[PBEsol] MnCoFe4O8 [F-43m] (remark: doubtful: it includes the strain energy of another functional's geometry): formation energy from the elements = -1.17 eV atom⁻¹
[rVV10] trigonal ScSnGeSbTe₅ [P3m1]: formation energy from the elements = -0.44 eV atom⁻¹
[PET-MAD-S 1.6 (machine-learned potential)] trigonal Al₂InGa₃N₆ [P31m]: formation energy from the elements = -0.90 eV atom⁻¹
[PBE] trigonal Cu₂SSe [P3m1]: formation energy from the elements = -0.14 eV atom⁻¹
[LDA] fluorite-type cobalt disilicide [Fm3̄m] (remark: doubtful: it includes the strain energy of another functional's geometry): formation energy from the elements = -0.60 eV atom⁻¹; vs lab value: formation enthalpy = -24.6 kcal/mol (298 K)
[PBEsol] RuNi2Si6 [P-3m1]: formation energy from the elements = -0.43 eV atom⁻¹
[PBE] hexagonal ScAu₃ [P6₃/mmc]: formation energy from the elements = -0.60 eV atom⁻¹
[PBEsol] hexagonal tantalum digermanide (TaGe₂) [P6₂22]: formation energy from the elements = -0.32 eV atom⁻¹
[PET-OMAD-S+D3(BJ) (machine-learned potential)] rhombohedral Zn₂PBr [R3m], atomically thin sheet, 1 layer thick: formation energy from the elements = -0.27 eV atom⁻¹
[WC] monoclinic HfZr₂TiS₄O₄ [C2]: formation energy from the elements = -2.29 eV atom⁻¹
[PBE] Ru4Co2CuNiAl4 [C2/m]: formation energy from the elements = -0.31 eV atom⁻¹
[SevenNet-0 (machine-learned potential)] tetragonal Ni₂Cu₂AlIn₃ [I4mm]: formation energy from the elements = -0.13 eV atom⁻¹
[r2SCAN+SOC] Heusler TiRu2Al [Fm-3m] (remark: doubtful: it includes the strain energy of another functional's geometry): formation energy from the elements = -0.83 eV atom⁻¹
[MS2] PbSO3 [P21/m] (remark: doubtful: it includes the strain energy of another functional's geometry): formation energy from the elements = -1.24 eV atom⁻¹; vs lab value: PbSO3 (phase not stated): formation enthalpy = -669.9 kJ/mol, or -1.389 eV/atom (298 K)
[PET-OMat-S (machine-learned potential)] rhombohedral In₂GaAl₂P₅ [R3m]: formation energy from the elements = -0.40 eV atom⁻¹
[PBE] rhombohedral CaNiPI [R3m], atomically thin sheet, 1 layer thick (remark: doubtful: it includes the strain energy of another functional's geometry): formation energy from the elements = -0.77 eV atom⁻¹
[PBEsol] Fe2PtPd [Pmmm]: formation energy from the elements = -0.14 eV atom⁻¹
[rVV10] marcasite-type RuSb2 [Pnnm] (remark: doubtful: it includes the strain energy of another functional's geometry): formation energy from the elements = -0.13 eV atom⁻¹; vs lab value: formation enthalpy = -50.39 kJ/mol (powder, high-temperature direct synthesis calorimetry)
[PBE] monoclinic SnGe₂Si₃N₈ [Pm] (remark: doubtful: it includes the strain energy of another functional's geometry): formation energy from the elements = -0.44 eV atom⁻¹
[SevenNet-0 (machine-learned potential)] Y2InAlO6 [R3]: formation energy from the elements = -2.89 eV atom⁻¹
[RPBE] HfSnSe₂S₂, atomically thin sheet: formation energy from the elements = -0.81 eV atom⁻¹
[PBE+D3(BJ)] monoclinic HfTiSSe₃ [Pm]: formation energy from the elements = -1.29 eV atom⁻¹
[PBEsol] rhombohedral yttrium scandate (YScO₃) [R3]: formation energy from the elements = -3.55 eV atom⁻¹
[PBEsol] monoclinic Al₃In₃S₇ [Pm]: formation energy from the elements = -0.73 eV atom⁻¹
[PBE+D3(BJ)] monoclinic Pt₄Se₇Te [Cm]: formation energy from the elements = -0.37 eV atom⁻¹
[LDA] Ta4NbVN6 [P3]: formation energy from the elements = -1.52 eV atom⁻¹
[PET-MAD-S 1.6 (machine-learned potential)] monoclinic TiTaSi₄ [C2/m]: formation energy from the elements = -0.45 eV atom⁻¹
[LDA] NbWSe4 [Cm] (remark: doubtful: it includes the strain energy of another functional's geometry): formation energy from the elements = -0.74 eV atom⁻¹
[PBE+D3] triclinic Cd₈Zn₄Se₅S₃Te₄ [P1] (remark: doubtful: it includes the strain energy of another functional's geometry): formation energy from the elements = -0.58 eV atom⁻¹
[MACE-MPA-0 (machine-learned potential)] SrPbSi2O6 [P4/mmm]: formation energy from the elements = -2.38 eV atom⁻¹
[PBE+D3(BJ)] monoclinic MoReSe₄ [C2/m]: formation energy from the elements = -0.41 eV atom⁻¹
[AM05] Ni2Pt4Ge3 [Amm2] (remark: doubtful: it includes the strain energy of another functional's geometry): formation energy from the elements = -0.31 eV atom⁻¹